Zn3As2 (space group P42/nmc)
functional: BLYP
volume: 23 Å³/atom
experiment: volume = 20.33 Å³/atom (diffraction)

AlCNb$_{2}$ MAX phase (space group P6$_{3}$/mmc)
functional: r2SCAN+D4
remark: the same as without the splitting, since it is a metal in r²SCAN+D4
highest phonon at Γ with LO-TO splitting: 638 cm⁻¹

B$_{4}$Li$_{2}$O$_{7}$ (space group I4$_{1}$cd)
functional: PBE0
theoretical band gap: 8.3 eV
experiment: optical gap = 7.3 eV (absorption edge)

Cl$_{4}$Cs$_{2}$Hg (space group Pnma)
functional: r2SCAN+D4
bulk modulus: 11 GPa

Al$_{2}$MnO$_{4}$ spinel
functional: rVV10
bulk modulus: 180 GPa
experiment: bulk modulus = 200 GPa (single crystal, Brillouin scattering)

AlB2-type B$_{2}$Ti (space group P6/mmm)
functional: HSE06+D3
bulk modulus: 293 GPa
experiment: bulk modulus = 260 GPa (powder, high-pressure X-ray diffraction)

Ba$_{2}$Cu$_{4}$O$_{8}$Y (Y124)
functional: revTPSS, Reuss's bound, as under hydrostatic pressure
bulk modulus: 120 GPa
experiment: bulk modulus = 106 GPa (Birch equation fit to low-pressure data, with B'=39, neutron diffraction under pressure)

RbPb2Br5 (space group I4/mcm)
functional: DFT-r2SCAN
volume: 33 Å³/atom
experiment: volume = 32.05 Å³/atom (diffraction)

B$_{2}$CsNbO$_{6}$ (space group Pmn2$_{1}$), based on the r2SCAN crystal structure
functional: r2SCAN0
theoretical least direct gap: 6.20 eV

ClO$_{3}$Rb (space group R3m)
functional: vdW-DF-cx
formation energy: -0.8 eV/atom
experiment: formation enthalpy = -402.9 kJ/mol (298 K)

7M weberite Ca$_{2}$O$_{7}$Ta$_{2}$
functional: r2SCANh
lattice constant a: 12.697 Å
lattice constant b: 7.367 Å
lattice constant c: 42.424 Å
cell angle β: 95.71 degrees

β-CdO$_{3}$Te, based on the r2SCAN crystal structure
functional: G0W0@r2SCAN, plus r2SCAN's shift by spin-orbit coupling
theoretical band gap: 4.3 eV
experiment: CdO3Te (phase not stated): band gap = 3.9 eV (direct)